Calculated properties

Formula & Symmetry & Case & measured & Method & Remark & Result \\
\hline
Ca2N & R-3m & - & bulk modulus 48.9 GPa (powder, synchrotron XRD in a diamond anvil cell without pressure medium) & revPBE+D3 & - & bulk modulus 38 GPa \\
intermetallic Pd2HfGa & Fm-3m, no. 225 & - & - & optB86b-vdW & - & volume 16.2 Å³ per atom \\
thallium vanadium sulfide & I-43m, no. 217 & - & - & DFT-r2SCAN & - & cohesive energy 3.57 eV per atom \\
pyrite-type manganese diselenide & - & - & MnSe2 (P-3m1): saturation moment per atom 1.3 μB (monolayer, film, approximate, MBE-grown on GaSe-seeded GaAs) & vdW-DF2 & in its own antiferromagnetic order & net moment 0.00 μB per atom \\
cubic scandia & - & - & electronic permittivity 4 (square of refractive index) & PBE+D3 & - & electronic permittivity 4.60 \\
rock-salt SrSe & Fm-3m & - & - & rev-vdW-DF2 & - & isotropic shear modulus 29.2 GPa; isotropic Young's modulus 71.8 GPa; isotropic Poisson's ratio 0.230; elastic constant C11 106 GPa; elastic constant C12 13.5 GPa; elastic constant C13 13.5 GPa \\
Li2PbGeS4 & I-42m, no. 121 & geometry optimized with r2SCAN & band gap 2.41 eV (tetragonal) & r2SCANh & - & calculated band gap 3.16 eV \\
ferric selenite & P6_3/m, no. 176 & - & volume 14.04 Å³/atom (293 K, diffraction) & BEEF-vdW & - & volume 15.5 Å³ per atom \\